Calculated properties

orthorhombic MnPuGe (space group Pmn2₁, no. 31) by r²SCAN → volume 20 Å³ per atom
orthorhombic VTlO₃ (space group Pbcm, no. 57), (010)-oriented surface by r2SCAN+rVV10 → surface energy 0.5 J/m²
Y2Cu2Sn (space group Cmmm) by r²SCAN → formation energy -0.5 eV per atom
orthorhombic AlYGe (space group Cmcm, no. 63) by r²SCAN → volume 20 Å³ per atom [measured: volume 20.31 Å³/atom (diffraction)]
Mg3BeS4 (space group I-42m) by HSE → computed band gap 4.5 eV
Ca3Ga3N5 (space group P-1) by r2SCAN+rVV10 → shear modulus 53 GPa, Young's modulus 137 GPa
cubic CrV₆Si (space group Pm-3, no. 200) by r²SCAN → volume 13 Å³ per atom
PbS3 (space group P21/m), gap: HSE06, wavelength: 589, thickness: 500 by r2SCAN with spin-orbit coupling, by independent particles and with the shift to HSE06's gap, where absorption reaches 1 per μm (remark: by direct transitions alone, 0.11 eV above the indirect gap) → photon energy at which absorption reaches 1 per μm with spin-orbit coupling 0.70 eV
rhombohedral ScCuO₂ by HSE → computed band gap 3.6 eV [measured: optical gap 3.88 eV (3-layer polytype, powder, UV-vis absorption spectra)]
tetragonal Ga₈In₇TiSb₁₆ (space group I-42m, no. 121) by r2SCAN+rVV10 (remark: the magnetic order is undecided) → net magnetic moment 0.0 μB per atom
Ba3Ga2O6 (space group I4/mmm) by r²SCAN → density 6.33 g/cm³, energy above competing phases 80 meV/atom, cohesive energy 5.16 eV/atom
Ca6VO8 (space group Fm-3m) by r²SCAN → volume 14 Å³ per atom
In31ZrTe16S32 (space group Cm), (11-1) surface by r2SCAN+rVV10 → surface energy 0.5 J/m²
cubic SnPr₃ (space group Pm-3m, no. 221) by r²SCAN (remark: 4f moments left out) → largest atomic moment 0.21 μB, magnetisation 0.00 T, size of the spin polarisation at Fermi level 0.00 %
CaZnIn (space group Pnma) by r²SCAN → bulk modulus 49 GPa
cubic Ti₇InN₈ (space group Fm-3m, no. 225) by r²SCAN → net magnetic moment 0.0 μB per atom
cubic Ca₄LiB₃N₆ (space group Im-3m, no. 229) by r²SCAN → volume 13 Å³ per atom [measured: volume 12.86 Å³/atom (diffraction)]
orthorhombic ReW₂Ti (space group Immm, no. 71) by r²SCAN → formation energy -0.2 eV per atom
tetragonal GaZrGe (space group I4₁/amd, no. 141), (001)-oriented surface by r²SCAN → surface energy 1.1 J/m²
Ba5Ga6O14 (space group Cmc21) by HSE → net magnetic moment 0.0 μB per atom
La2MgSnO6 (space group R-3) by HSE → volume 13 Å³ per atom
hexagonal Zr₂GeN (space group P6₃/mmc, no. 194), Be interstitial by r²SCAN → binding energy of one added Be atom -0.05 eV, volume that one added Be atom takes up 4.6 Å³, change of the cell's net moment with one Be atom added 0.00 μB
cubic NiNb₃ (space group Pm-3n, no. 223) by r²SCAN → formation energy -0.1 eV per atom
huttonite (ThSiO₄), (011)-oriented surface by RPBE → adsorption energy of H2O by RPBE -0.54 eV